First-principles data

Q: What does HSE give for monoclinic Cd₂IrSr₂ in C2/m?
A: The calculated bandgap is 0.00 eV.

Task: estimate the GGA-PBEsol result for Fe substituting for Ti in Hf3Zr2Ti2N7 in C2/m (16.7% Fe).
Answer: unit-cell edge length a 9.944 Å, cell length b 4.457 Å, c lattice constant 7.024 Å, average bond length at the dopant site (6 nearest neighbors) 2.271 Å and relative change in volume per atom 0.099 %

Q: What does r2SCAN+rVV10 give for trigonal FeMnSi in P3m1 (remark: not the ground state; doubtful)?
A: The maximum site-projected spin moment is 2.664 μ_B.

Task: estimate the HSE result for Cl replacing S (ClS) (site 2 of 2) in orthorhombic GaAgS₂ in Pna2₁ (1/16 substitution).
Answer: calculated widest gap in the density of states around EF 1.381 eV, calculated HOMO-LUMO gap 0.452 eV, net spin magnetic moment per cell 1 μ_B and maximum site-projected spin moment 0.259 μ_B
Experiment gives GaAgS2 (Pna21) a band gap of 2.81 eV (nanostructure, UV-vis absorption edge).

Q: What does HISS give for orthorhombic Ta₅Si₃ in Fmmm?
A: The electronic DOS in a window of about ±0.4 eV centered on the Fermi energy is 0.270 states/eV per atom.

Task: estimate the GGA-PBEsol result for Ir replacing Rh (IrRh) in rhombohedral Al₃RhMg₂ in R3̄m (25% Ir substitution).
Answer: electronic DOS in a window of about ±0.4 eV centered on the Fermi energy 0.359 states/eV per atom

Q: What does HSE give for hexagonal GaCoY in P6̄2m?
A: The calculated bandgap is 0.00 eV.

Task: estimate the r2SCAN+SOC result for the (10-10) surface of Mg2RuGa in P63/mmc (3.7 Å film).
Answer: work function Φ 3.37 eV

Q: What does PET-OMAD-S+D3(BJ) (machine-learned potential) give for a (110)-oriented tetragonal ZnBeTe₂ surface in I4̄2d (10.3 Å thick film)?
A: The E_surf is 0.70 J/m^2.

Task: estimate the GGA-PBEsol result for the (010) surface of Ba2CaIn2Sb4 in C2/m (5.1 Å film).
Answer: E_surf 0.60 J/m^2

Task: estimate the rSCAN result for Mn substituting for Si in thortveitite (Sc2Si2O7) in C2/m (1 in 6).
Answer: net spin magnetic moment per cell 3 μ_B and maximum site-projected spin moment 2.610 μ_B

Q: What does TM give for Bi replacing Sn (BiSn) in hexagonal Sn₂MnHf₆ in P6̄2m (1/6 substitution)?
A: The electronic DOS in a window of about ±0.4 eV centered on the Fermi energy is 0.884 states/eV per atom.